{"formula": "Pb3C2Ge", "sg": "#156", "case": "at 6 GPa", "xc": "DFT-PBEsol", "a-axis lattice constant [angstrom]": 3.593, "lattice constant c [angstrom]": 21.76, "mass per unit volume [g/cm3]": 9.804, "mean nearest-neighbor separation [angstrom]": 2.375, "first-shell ⟨d⟩ at the Pb site [angstrom]": 2.361}
{"formula": "cubic germanium(II) telluride", "xc": "DFT-PBE", "a-axis lattice constant [angstrom]": 5.998, "mass per unit volume [g/cm3]": 6.165, "mean nearest-neighbor separation [angstrom]": 2.999, "lab value": "a = 6.012 Å (diffraction), density 6.14 g/cm³ (halite)"}
{"formula": "Pb2SeTe", "sg": "#12", "xc": "DFT-PBEsol", "a-axis lattice constant [angstrom]": 14.73, "lattice parameter b [angstrom]": 4.435, "lattice constant c [angstrom]": 7.661, "mass per unit volume [g/cm3]": 8.366, "mean nearest-neighbor separation [angstrom]": 3.103, "lattice angle β of the conventional cell [°]": 99.87}
{"formula": "tetragonal NbRu", "case": "at 10 GPa", "xc": "DFT-PBEsol", "a-axis lattice constant [angstrom]": 2.992, "lattice constant c [angstrom]": 3.325, "mass per unit volume [g/cm3]": 10.82, "mean nearest-neighbor separation [angstrom]": 2.691, "minimum first-shell coordination distance d_min of Ru [angstrom]": 2.691, "distance from ruthenium to the furthest atom in its first coordination sphere [angstrom]": 3.325, "lab value": "NbRu (β' martensite, tetragonal, P4/mmm) at ambient pressure: a = 3.11 Å (intermediate-temperature phase)"}
{"formula": "Ta3VW2N6", "sg": "#25", "xc": "DFT-r2SCAN", "a-axis lattice constant [angstrom]": 2.903, "lattice parameter b [angstrom]": 8.507, "lattice constant c [angstrom]": 4.998, "mass per unit volume [g/cm3]": 14.06, "mean nearest-neighbor separation [angstrom]": 2.178, "minimum first-shell coordination distance d_min of N [angstrom]": 2.167}
{"formula": "W4MnSi", "sg": "#124", "xc": "DFT-PBE", "a-axis lattice constant [angstrom]": 5.995, "lattice constant c [angstrom]": 4.906}
{"formula": "WReO6", "sg": "#51", "case": "+2% uniaxial strain along [100]", "xc": "DFT-PBEsol", "a-axis lattice constant [angstrom]": 5.440, "lattice parameter b [angstrom]": 3.771, "lattice constant c [angstrom]": 10.53, "mass per unit volume [g/cm3]": 7.165, "mean nearest-neighbor separation [angstrom]": 1.881, "minimum first-shell coordination distance d_min of W [angstrom]": 1.886}
{"formula": "Cs5RbBr6", "sg": "P2/m", "case": "-1.6% uniaxial strain along [100]", "xc": "DFT-PBE", "a-axis lattice constant [angstrom]": 9.597, "lattice parameter b [angstrom]": 4.369, "lattice constant c [angstrom]": 12.43, "mass per unit volume [g/cm3]": 4.129, "mean nearest-neighbor separation [angstrom]": 3.720, "minimum first-shell coordination distance d_min of Br [angstrom]": 3.675}
{"formula": "TiVO4", "sg": "#119", "case": "-0.75% biaxial strain in the (001) plane", "xc": "DFT (LDA)", "a-axis lattice constant [angstrom]": 3.693, "lattice constant c [angstrom]": 9.357, "mass per unit volume [g/cm3]": 4.237, "mean nearest-neighbor separation [angstrom]": 1.886, "minimum first-shell coordination distance d_min of Ti [angstrom]": 1.895, "distance from titanium to the furthest atom in its first coordination sphere [angstrom]": 2.000}
{"formula": "CsMn2P2", "sg": "I4/mmm", "case": "no spin", "xc": "DFT-PBEsol", "a-axis lattice constant [angstrom]": 3.838, "lattice constant c [angstrom]": 13.90, "mass per unit volume [g/cm3]": 4.943, "mean nearest-neighbor separation [angstrom]": 2.482, "lab value": "CsMn2P2 (I4/mmm): a = 4.095, c = 14.204 Å (298 K, X-ray powder diffraction)"}
{"formula": "MgNiFe4O8", "sg": "#160", "xc": "DFT-r2SCAN", "a-axis lattice constant [angstrom]": 5.971, "lattice constant c [angstrom]": 14.50, "mass per unit volume [g/cm3]": 4.834, "mean nearest-neighbor separation [angstrom]": 1.954, "minimum first-shell coordination distance d_min of O [angstrom]": 1.911, "distance from oxygen to the furthest atom in its first coordination sphere [angstrom]": 2.080}
{"formula": "MgPbBi2", "sg": "P4/mmm", "xc": "DFT-PBEsol", "a-axis lattice constant [angstrom]": 4.023, "lattice constant c [angstrom]": 6.969, "mass per unit volume [g/cm3]": 9.560, "mean nearest-neighbor separation [angstrom]": 3.266, "minimum first-shell coordination distance d_min of Pb [angstrom]": 3.414, "distance from lead to the furthest atom in its first coordination sphere [angstrom]": 3.484}
{"formula": "Cu2CdSnS4", "sg": "P-3m1", "case": "at 5 GPa", "xc": "DFT-PBEsol", "a-axis lattice constant [angstrom]": 3.695, "lattice constant c [angstrom]": 14.06, "mass per unit volume [g/cm3]": 4.860, "mean nearest-neighbor separation [angstrom]": 2.194, "first-shell ⟨d⟩ at the S site [angstrom]": 2.068, "lab value": "Cu2CdSnS4 (tetragonal, I-42m) at ambient pressure: density 4.75 g/cm³ (experimental)"}
{"formula": "WReS4", "case": "sheet", "xc": "DFT-r2SCAN", "remark": "doubtful: the cell may not be fully relaxed", "a-axis lattice constant [angstrom]": 3.189, "lattice parameter b [angstrom]": 5.537, "mean nearest-neighbor separation [angstrom]": 2.390, "height difference Δz between the highest and lowest atoms [angstrom]": 3.192, "minimum first-shell coordination distance d_min of Re [angstrom]": 2.372, "distance from rhenium to the furthest atom in its first coordination sphere [angstrom]": 2.410}
{"formula": "Hf3TiS4Se4", "sg": "#156", "xc": "PBE+D3(BJ)", "a-axis lattice constant [angstrom]": 3.615, "lattice constant c [angstrom]": 23.48, "mass per unit volume [g/cm3]": 6.422, "mean nearest-neighbor separation [angstrom]": 2.553}
{"formula": "WHf2SiO8", "sg": "P3m1", "case": "at 4 GPa", "xc": "DFT-PBEsol", "a-axis lattice constant [angstrom]": 5.784, "lattice constant c [angstrom]": 10.13, "mass per unit volume [g/cm3]": 3.941, "mean nearest-neighbor separation [angstrom]": 1.758, "minimum first-shell coordination distance d_min of W [angstrom]": 1.836, "distance from tungsten to the furthest atom in its first coordination sphere [angstrom]": 1.854}